First-principles data

Crystal & Space group & Method & Remark & Result & experimental value \\
\hline
Mn3Ta2O8 & I4_1/a, No. 88 & vdW-DF3-opt2 & in its own antiferromagnetic order & net magnetic moment 0.0 μB per atom & - \\
L21 Co2MnSi & - & r2SCAN+D4 & - & lattice constant a 5.569 Å & a = 5.654 Å \\
rock-salt TmAs & Fm-3m & rVV10 & - & volume 24 Å³ per atom & volume = 23.28 Å³/atom (diffraction) \\
SrMn2As2 & P-3m1 & r2SCAN & - & lattice constant c 7.278 Å & a = 4.296, c = 7.3 Å (trigonal CaAl2Si2-type, 300 K, hexagonal setting, powder XRD Rietveld) \\
matlockite-type PbBrF & - & optB86b-vdW & - & isotropic shear modulus 18.6 GPa; isotropic Young's modulus 49.2 GPa; isotropic Poisson's ratio 0.323; elastic constant C11 77.5 GPa; elastic constant C12 41.8 GPa; elastic constant C13 37.8 GPa & - \\
Er3Al5O12 garnet & - & vdW-DF-cx & - & formation energy -3.4 eV per atom & - \\
rock-salt SrSe & Fm-3m & r2SCAN & - & bulk modulus 45 GPa & bulk modulus = 45 GPa \\
lacunar spinel GaMo4S8 & F-43m, No. 216 & r2SCAN & - & net magnetic moment 0.1 μB per atom & - \\
layered perovskite Sr2RuO4 & I4/mmm & r2SCAN0 & - & spin moment of Ru 1.08 μB & - \\
alpha-La & - & PBE & - & isotropic shear modulus 15.6 GPa; isotropic Young's modulus 38.8 GPa; isotropic Poisson's ratio 0.241; elastic constant C11 47.3 GPa; elastic constant C12 17.2 GPa; elastic constant C13 10.9 GPa & shear modulus = 15 GPa (298 K), Young's modulus = 38 GPa (dhcp), Poisson's ratio = 0.288 (A3 (hexagonal)) \\
Ba2GdInTe5 & Cmc2_1, No. 36 & HSE06 & - & spin moment of Gd 7.04 μB & - \\
VOCl & Pmmn, No. 59 & revTPSS & it relaxed far from the starting structure & calculated least direct gap 0.74 eV & band gap = 2.0 eV (bulk) \\